DFT results

| formula | space group | case | method | remark | volume per atom [Å3/atom] | expt. |
|---|---|---|---|---|---|---|
| In₃P₂Sb | I4̄m2, #119 | under 1 GPa | r2SCAN meta-GGA | - | 28.2 | - |
| beta-lead dioxide | P4₂/mnm, #136 | biaxial ε_∥ = +2.4%, (100) plane | vdW-DF3-opt1 | - | 14.5 | unstrained PbO2 (P42/mnm): volume 13.88 Å³/atom (diffraction) |
| CeK₂CsCl₆ | R3, #146 | - | MACE-MPA-0 (machine-learned potential) | - | 38.7 | - |
| SnHgCuAgTe₄ | I4̄, #82 | under 6 GPa | PET-OMAD-S (machine-learned potential) | - | 28.3 | - |
| FeSi-type AlPd | - | - | TM | - | 14.3 | - |
| barium sulfide (BaS) | R3m, #160 | - | PET-OMat-S (machine-learned potential) | - | 33.5 | BaS (Fm-3m): volume 32.58 Å³/atom (diffraction) |
| Ag₂InKF₄ | Pm, #6 | - | DFT (PBEsol) | - | 16.3 | - |
| Y₄MgSe₇ | Cm, #8 | - | DFT (PBEsol) | - | 24.3 | - |
| CsCl-type RuV | - | biaxial ε_∥ = +1.5%, (110) plane | DFT (PBEsol) | - | 13.3 | unstrained RuV (Pm-3m): volume 13.37 Å³/atom (diffraction) |
| CdAg₂SiTe₄ | I4̄2m, #121 | - | DFT (PBEsol) | - | 30.5 | - |
| GeGaSbSe | P3m1 | - | PBEsol+D3(BJ) | doubtful: it relaxed to a cell whose proportions differ from the given one's by over 8% | 24.9 | - |
| CsZnAs | C2/m | at 2 GPa | PET-MAD-S 1.6+D3(BJ) (machine-learned potential) | - | 29.3 | - |
| SrBaO₄ | Cmmm, #65 | - | r2SCAN meta-GGA | - | 15.4 | - |
| AgSc₂Mg | Fm3̄m, #225 | - | AM05 | - | 20.8 | - |
| dimolybdenum nitride (Mo₂N) | R3̄m, #166 | under 8 GPa | vdW-DF3-opt1 | - | 11.6 | Mo2N (I41/amd) at ambient pressure: volume 11.76 Å³/atom (diffraction) |
| AgYSeS | Cm, #8 | - | DFT (PBEsol) | - | 23.5 | - |